orthorhombic Ti₂HfBa₃O₉ (space group Cmmm, orthorhombic)
functional: MACE-MPA-0 (machine-learned potential)
remark: without LO-TO splitting
highest-frequency Γ mode without LO–TO splitting: 743 cm-1

trigonal ordered PbGe₂.₅Si₂.₅ (space group P3m1, trigonal)
functional: PET-OMat-S (machine-learned potential)
remark: without LO-TO splitting
highest-frequency Γ mode without LO–TO splitting: 420 cm-1

trigonal Al₄GaInSb₆ (space group P3m1, trigonal)
functional: PBE+D3(BJ)
directional harmonic mean hole mass ⟨1/m_h*⟩⁻¹: 0.150 mₑ

rhombohedral ordered In₀.₅Ga₀.₅P₀.₇₅As₀.₂₅ (space group R3m, rhombohedral)
functional: r²SCAN
directional harmonic mean hole mass ⟨1/m_h*⟩⁻¹: 0.182 mₑ

fcc Ag
functional: PET-OMat-S (machine-learned potential)
volume: 17.9 A^3/atom
expt.: volume 17.06 Å³/atom (diffraction)

tetragonal ZnCu₂O₄ (space group I4₁/amd, tetragonal), -1.5% biaxial strain in the (100) plane, other dimensions held
functional: GGA-PBEsol
calculated VBM–CBM gap: 0.25 eV

NbPI (space group P-6m2), +1.5% biaxial strain in the (0001) plane
functional: PBE+D3(BJ)
volume: 21.9 A^3/atom

LiNbO3-type TiNiO₃, +2% biaxial strain in the (0001) plane
functional: rigid-ion Morse (force field)
E_strained − E_unstrained: 9.868 meV atom⁻¹
mean biaxial stress (tension positive): 7.579 GPa